DFT results

When TlHgUCl6 in P-31c is calculated with r2SCAN+rVV10, the atomic volume is 34.2 Å³/atom.

We ran r2SCAN+rVV10 on TlCsSiTeSe₂ in C2/m, no. 12 and found that its atomic volume is 34.6 Å³/atom.

We ran r2SCAN+rVV10 on Li3(NH3)12AsSe4 in I-43m and found that its atomic volume is 9.6 Å³/atom.

We ran r2SCAN+U on Li2FeF6 in P42/mnm and found that its atomic volume is 10.4 Å³/atom.

When BaGaAs in C2/m is calculated with r2SCAN+rVV10, the atomic volume is 28.3 Å³/atom.

When Tutton salt Cs₂Cr(SO₄)₂·6H₂O is calculated with r2SCAN+U, the atomic volume is 12.0 Å³/atom. Measurements on it find a volume of 11.90 Å³/atom (100 K, diffraction).

When ordered HfCoIrGa₀.₅Al₀.₅ in P-4m2, no. 115 is calculated with r2SCAN, the atomic volume is 14.8 Å³/atom.

When SiP in R-3m, no. 166 is calculated with r2SCAN+rVV10, the atomic volume is 20.5 Å³/atom. When SiP (Cmc21) is measured, the volume is 20.64 Å³/atom (293 K, diffraction).

We ran r2SCAN on PIO₄ in C2/c, no. 15 and found that its atomic volume is 14.9 Å³/atom.

When Co6OF11 in P1 is calculated with r2SCAN+U, the atomic volume is 11.5 Å³/atom.

We ran r2SCAN on Ga₂Ir₂Ca₃ in Pbcm, no. 57 and found that its atomic volume is 22.0 Å³/atom.

We ran r2SCAN on ordered SrIr₂Sn₀.₅Ge₁.₅ in P-4m2, no. 115 and found that its atomic volume is 19.6 Å³/atom.

When Sr₆Si₂NF in Fm-3m, no. 225 is calculated with r2SCAN+rVV10, the atomic volume is 26.2 Å³/atom.

When ZnPdIrSc in F-43m, no. 216 is calculated with r2SCAN, the atomic volume is 15.3 Å³/atom.

When Sc₅RbSe₈ in C2/m, no. 12 is calculated with r2SCAN+rVV10, the atomic volume is 25.4 Å³/atom.

When PdTiF6 in R-3 is calculated with r2SCAN, the atomic volume is 13.5 Å³/atom.